First-principles data

| compound | space group | system | theory | remark | result | experimental value |
|---|---|---|---|---|---|---|
| hexagonal Pd2Ge | No. 189 | - | r2SCAN | - | ΔHf -0.52 eV/atom | - |
| RuCu2AlSi | No. 129 | element: Al | r2SCAN, with a core hole | - | average Al 2p3/2 core-electron binding energy (CEBE) in the core-hole approach 72.76 eV; span of 2p3/2 XPS binding energies over all aluminum sites 0.00 eV | - |
| Cu4Zr3Te8 | P3m1 | - | r2SCAN | - | V/N 27.0 Å^3/atom | - |
| Nb6PdAu | No. 200 | - | LDA | - | crystal density 10.66 g/cm^3; electronic DOS g(EF) 1.40 per eV per atom | - |
| KSn2Se4 | No. 8 | - | r2SCAN+rVV10 | - | ΔHf -0.70 eV/atom | - |
| UB2O6 | No. 5 | - | r2SCAN+rVV10 | - | V/N 12.5 Å^3/atom | volume 12.88 Å³/atom (296 K, diffraction) |
| Li2CdMnF6 | No. 146 | - | r2SCAN+U | - | potential well depth ΔE of the polar state 12.3 meV atom⁻¹; ferroelectric switching barrier 36.8 meV atom⁻¹ | - |
| SrGaSnH | No. 156 | - | HSE06 | - | theoretical energy gap 0.90 eV | - |
| Cs3AgSi4 | No. 59 | - | HSE06 | - | theoretical energy gap 1.66 eV | - |
| Na3VO4 | P-43m | - | r2SCAN | - | magnetic moment per atom 0.00 μB/atom | - |
| ScGa3Al2 | No. 99 | - | r2SCAN | - | V/N 16.7 Å^3/atom | - |
| Nb6GaTe | Pm-3 | (211) surface | PBEsol | - | specific surface energy 2.10 J/m² | - |
| BaSbF5 | No. 57 | - | r2SCAN | - | electronic dielectric constant 2.47; lowest zone-center optical phonon frequency 39 cm⁻¹; highest optical phonon frequency for q → 0 including the nonanalytic term 536 cm⁻¹ | - |
| Fr2PoO3 | No. 62 | - | r2SCAN | - | V/N 29.6 Å^3/atom | - |
| Ba(SCN)Cl | No. 11 | - | HSE06 | - | ΔHf -1.19 eV/atom | - |
| GeIr2Se2S | No. 4 | - | r2SCAN+rVV10 | - | ΔHf -0.51 eV/atom | - |
| Cs3LiAg2Te3 | No. 59 | - | r2SCAN+rVV10 | without LO-TO splitting | maximum zone-center phonon frequency (no LO-TO splitting) 279 cm⁻¹ | - |
| antiperovskite Fe3SnN | - | - | PBEsol | - | phonon-limited electrical resistivity at 300 K in the lowest-resistivity direction 132.45 μΩ cm; average transport spin polarization P (phonon scattering only) 44 %; magnitude of the mean spin polarization P of the phonon-limited conductivity 44 %; max. current spin polarization P_max over all directions (e–ph scattering only) 44 % | - |
| Na2UO4 | No. 65 | - | r2SCAN | - | crystal density 5.11 g/cm^3; energy above the convex hull of competing phases 56 meV atom⁻¹; energy of cohesion 5.47 eV/atom | density 5.71 g/cm³ (orthorhombic) |
| CsI2Br | No. 160 | - | r2SCAN | - | V/N 45.0 Å^3/atom | - |
| ScBeC | No. 129 | - | r2SCAN | - | magnetic moment per atom 0.00 μB/atom | - |
| Dy2BiN | P4/nmm | - | PBEsol, at 300 K with vibrations | - | PBEsol volume at 300 K including vibrational effects 22.81 Å^3/atom | - |
| YAlTe3 | R3m | - | optB86b-vdW | - | V/N 33.5 Å^3/atom | - |
| Lu2Cd3Sn3 | No. 166 | wavelength: 633, thickness: 10 | r2SCAN, for the best-conducting or the mean polarisation | - | lowest plasmon energy (best-conducting or mean polarization) 13.41 eV | - |
| Ba2Cu2Hg | R-3m | - | r2SCAN | - | V/N 31.2 Å^3/atom | - |
| PbTeO3 | No. 11 | - | r2SCAN+rVV10 | - | pressure dependence of the mean index of refraction d⟨n⟩/dP 33.97 10⁻³ per GPa; largest stress-optical coefficient 57.6 per TPa; maximum acousto-optical figure of merit n⁶p²/(ρv³) for longitudinal sound waves 175.9 10⁻¹⁵ s³/kg; largest Brillouin scattering figure of merit n⁷p²/ρv 1283.7 10⁻⁹ m² s/kg | - |
| Na3Au | No. 67 | - | PBEsol | - | ΔHf -0.14 eV/atom | - |
| Yb2InGe2 | No. 127 | - | r2SCAN | - | bulk modulus 62 GPa | - |
| In2TeSe2 | No. 160 | - | r2SCAN with spin-orbit coupling | - | signed inversion gap at the r2SCAN level (positive if normal, negative if inverted) -0.18 eV | - |
| TlBiTe2 | No. 166 | - | r2SCAN | - | ΔHf -0.36 eV/atom | - |
| Mg2PdPt | No. 139 | - | PBEsol | - | ΔHf -0.77 eV/atom | - |
| Sc2MgIn | No. 225 | - | r2SCAN | - | magnetic moment per atom 0.00 μB/atom | - |